With r2SCAN, from the optical spectrum, we obtain for tetragonal SnZrTe in No. 129 a free-carrier plasma energy of 2.29 eV.
With r²SCAN, we obtain for LiBiO3 in R3c a net spin moment of 0.00 μ_B/atom.
With r²SCAN, we obtain for cubic SnRu3C in No. 221 a calculated density of 10.69 g/cc and a D(EF) of 0.265 per eV per atom.
With r²SCAN, we obtain for rhombohedral ZrTbS2 in No. 166 (remark: 4f moments left out) a net spin moment of 0.00 μ_B/atom.
With GGA-PBEsol, we obtain for CaGaSi in P-6m2 an enthalpy of formation of -0.49 eV/atom.
Calculations on lambda-tantalum pentoxide with r2SCAN+rVV10 yield a mean atomic volume of 12.2 Å^3/atom. Experiment gives Ta2O5 (Pmmm) a volume of 12.73 Å³/atom (diffraction).
Calculations on cubic perovskite Rh3ScB with r²SCAN yield an electrical resistivity due to phonon scattering at room temperature in the direction of highest conductivity, calculated with r²SCAN of 27.82 μΩ cm, a resistivity anisotropy ρ_max/ρ_min (r2SCAN) of 1, a ρph(77 K) from Ziman's formula with r2SCAN of 4.50 μΩ cm, a temperature coefficient of resistivity (TCR) due to electron-phonon scattering at room temperature of 0.37 % per K, a Drude mean free time of electrons at room temperature from the r2SCAN functional of 12.7 fs and a ħω_p (r²SCAN) of 3.72 eV.
With r²SCAN, we obtain for hexagonal ZnBa2Si in No. 194 an enthalpy of formation of -0.37 eV/atom.
With r²SCAN, we obtain for hexagonal RhLa2Ge3 in No. 187 a net spin moment of 0.00 μ_B/atom.
With Boltzmann equation in PET-MAD, on a structure that the potential relaxed and DFT didn't, we obtain for half-Heusler IrTiAs (temperature: 300) a MLIP-BTE fraction of phonon thermal conductivity arising from intermode tunneling at room temperature of 1 %, a four-phonon scattering fraction for heat-carrying phonons at room temperature (BTE, MLIP) of 3 % and a thermal-conductivity-weighted median phonon mean free path at room temperature from the BTE with a machine-learning interatomic potential of 82.2 nm.
Calculations on orthorhombic VCdO3Cl in No. 62 with r²SCAN yield an enthalpy of formation of -2.07 eV/atom.
With r²SCAN, we obtain for cubic TlAuBa2 in No. 225 a calculated density of 7.98 g/cc, a ΔE vs. competing phases of 96 meV/atom, a cohesive energy per atom of 2.96 eV/atom and a D(EF) of 0.77 per eV per atom.